First-principles data

- HfCoSi₂ (Cmcm): AM05 density of states within about 0.2 eV of the Fermi energy 0.398 states/eV per atom
- Ruddlesden-Popper SrSm₂Al₂O₇: PBEsol+SOC largest atomic spin magnetic moment 4.970 μB, maximum on-site orbital magnetic moment (absolute value) 1.801 μB
- orthorhombic RuB₂, Al_{B}, 1 of 16 replaced: PET-OMat-S (machine-learned potential) substitution energy E_sub 1.9 eV
- TiBi₂(100) surface (Fddd), 4.3-Å-thick slab: PET-MAD-S 1.6 (machine-learned potential) surface energy σ 0.8 J/m²
- 2H-WTe₂ (P6₃/mmc), Zn_{W}, 1 of 8 replaced: HSE06 (remark: doubtful: a hybrid seldom loses a moment, so this one has probably kept a false state from its start) theoretical largest spacing between adjacent energy levels near the Fermi level 0.221 eV, theoretical E_LUMO − E_HOMO 0.221 eV, net spin magnetization integrated over the cell 0.000 μB, largest atomic spin magnetic moment 0.000 μB [experiment: WTe2 (6-layer polytype, Pmn21): band gap 0.03 eV (film, doped, 2 layers, 10 K, ARPES)]
- MgPd₂Au₅ (Pbam), Cd_{Au} (site 3 of 3), 1 of 20 replaced: optB88-vdW density of states within about 0.4 eV of the Fermi energy 0.267 states/eV per atom
- SrAuAs (P63/mmc), (11-20) surface, 4.5 Å film: HISS theoretical E_g^dir 1.566 eV
- Pd₇GaAs₂ (I4/mmm): r2SCAN volume per atom 16 Å³ per atom
- In₅Ga₃Te₂Se₆ (P3m1), Sb_{Te} (next to 3 In), 1 of 6 replaced: rVV10 theoretical E_LUMO − E_HOMO 0.000 eV
- YScSb₂(001) surface (Pmmn), 8.4-Å-thick slab: r2SCAN+rVV10 WF 4.0 eV
- MnP-type IrSi(110) surface, 9.8-Å-thick slab: HSE06 theoretical band gap 0.0 eV
- VMo₂CrN₄ (P3m1), Ti_{V}, 1 of 4 replaced: PBEsol+DMFT highest long-lived on-site d-electron moment in the paramagnetic (PM) phase 0.743 μB, highest instantaneous on-site magnetic moment of the d electrons 2.026 μB